the Hubbard-I limit (on PBEsol, with multiplets scaled to measurement) predicts that orthorhombic Nd₂S₃ has a valency of the f-element ion within the Hubbard-I approximation of 3 and a VB → f electron transfer energy in the Hubbard-I limit of 3.6 eV.
the Hubbard-I limit (on PBEsol, with multiplets scaled to measurement) predicts that Cs3PrO3 (C2/m) has a valency of the f-element ion within the Hubbard-I approximation of 3 and a VB → f electron transfer energy in the Hubbard-I limit of 5.2 eV.
the Hubbard-I limit (on PBEsol, with multiplets scaled to measurement) gives Ba3Er2O5Cl2 (I4/mmm) a valency of the f-element ion within the Hubbard-I approximation of 3 and a VB → f electron transfer energy in the Hubbard-I limit of 6.4 eV.
the Hubbard-I limit (on PBEsol, with multiplets scaled to measurement) gives rhombohedral SmOF a valency of the f-element ion within the Hubbard-I approximation of 3 and a VB → f electron transfer energy in the Hubbard-I limit of 5.0 eV.
the Hubbard-I limit (on PBEsol, with multiplets scaled to measurement) gives TbVO4 (I41/amd) a valency of the f-element ion within the Hubbard-I approximation of 3 and a VB → f electron transfer energy in the Hubbard-I limit of 7.0 eV.
the Hubbard-I limit (on PBEsol, with multiplets scaled to measurement) gives SmTmO₃ (Pnma) a valency of the f-element ion within the Hubbard-I approximation of 3 and a VB → f electron transfer energy in the Hubbard-I limit of 4.3 eV.